| Formula | Symmetry | Theory | Result | measured |
|---|---|---|---|---|
| lacunar spinel V<sub>4</sub>AlS<sub>8</sub> | F-43m | r²SCAN+D4 | lattice constant a 9.657 Å | a = 9.656 Å (X-ray powder diffraction) |
| Cs2SnP2Se6 | P21/c | HSE06 | lattice constant a 10.053 Å; lattice constant b 13.355 Å; lattice constant c 11.638 Å; cell angle β 94.68 degrees | - |
| C15 Mo<sub>2</sub>Hf | - | PBE0 | lattice constant a 7.531 Å | a = 7.545 Å (diffraction) |
| cotunnite-type SrH<sub>2</sub> | Pnma | r²SCAN+D3 | lattice constant a 6.299 Å; lattice constant b 3.818 Å; lattice constant c 7.262 Å | a = 6.382, b = 3.874, c = 7.322 Å (powder X-ray diffraction, on the paper's own axes) |
| zincite (ZnO) | - | vdW-DF3-opt2 | lattice constant a 3.249 Å; lattice constant c 5.254 Å | a = 3.25, c = 5.206 Å |
| Cs3Cu2I5 | Pnma | PBE | lattice constant a 10.477 Å; lattice constant b 11.864 Å; lattice constant c 14.738 Å | a = 10.174, b = 11.653, c = 14.362 Å (diffraction, on the paper's own axes) |
| laurite (RuS<sub>2</sub>) | - | r2SCAN | lattice constant a 5.632 Å | a = 5.57 Å (laurite, artificial crystals, X-ray diffraction) |
| rock-salt EuTe | Fm-3m | r²SCAN+D3 | lattice constant a 6.510 Å | a = 6.598 Å (298.15 K) |
| HgCs<sub>2</sub>Cl<sub>4</sub> | Pnma | rev-vdW-DF2 | lattice constant a 9.907 Å; lattice constant b 7.482 Å; lattice constant c 13.242 Å | a = 9.789, b = 7.541, c = 13.418 Å (diffraction, on the paper's own axes) |
| IrHo | Pm-3m | HSEsol | lattice constant a 3.353 Å | a = 3.383 Å (diffraction) |
| Tl<sub>2</sub>Te<sub>3</sub> | Cc | optB88-vdW | lattice constant a 12.066 Å; lattice constant b 6.815 Å; lattice constant c 10.396 Å; cell angle β 122.50 degrees | - |
| zinc-blende AlP | F-43m | vdW-DF3-opt2 | lattice constant a 5.486 Å | a = 5.462 Å (zincblende, 300 K) |
| CoSn-type PbRh | - | HSE06+D3 | lattice constant a 5.597 Å; lattice constant c 4.372 Å | a = 5.678, c = 4.428 Å (diffraction) |
| NiLaC<sub>2</sub> | Amm2 | optB86b-vdW | lattice constant a 3.960 Å; lattice constant b 4.549 Å; lattice constant c 6.113 Å | a = 3.957, b = 4.561, c = 6.199 Å (orthorhombic CeNiC2 type, 300 K, neutron powder diffraction, on the paper's own axes) |
| cubic SnRb<sub>2</sub>Br<sub>6</sub> | - | r²SCAN+D4 | lattice constant a 10.674 Å | a = 10.678 Å (powder X-ray diffraction) |
| B3 AlSb | - | PBE | lattice constant a 6.225 Å | a = 6.136 Å (sphalerite, 298 K) |
| alpha-Sn | Fd-3m | vdW-DF3-opt2 | lattice constant a 6.594 Å | a = 6.489 Å (alpha) |
| Rh<sub>3</sub>Ce | Pm-3m | PBE0 | lattice constant a 4.008 Å | a = 4.023 Å (diffraction) |
| dolomite CaMg(CO3)2 | R-3 | LAK | lattice constant a 4.812 Å; lattice constant c 15.955 Å | a = 4.807, c = 16.003 Å (dolomite, single crystal) |
| InAgTe<sub>2</sub> | I-42d | vdW-DF3-opt2 | lattice constant a 6.494 Å; lattice constant c 12.870 Å | a = 6.42, c = 12.59 Å (chalcopyrite, 298 K) |
| Bi12GeO20 | I23 | HSE06+D3 | lattice constant a 10.036 Å | a = 10.146 Å (cubic, 298 K) |
| L21 InTiNi<sub>2</sub> | - | PBE+D3 | lattice constant a 6.050 Å | a = 6.099 Å (Cu2MnAl type) |
| rock-salt ThC | Fm-3m | optB86b-vdW | lattice constant a 5.330 Å | a = 5.34 Å (fcc) |
| LiCa3OsO6 | R-3c | HSEsol | lattice constant a 9.170 Å; lattice constant c 10.644 Å | a = 9.274, c = 10.78 Å (290 K, diffraction) |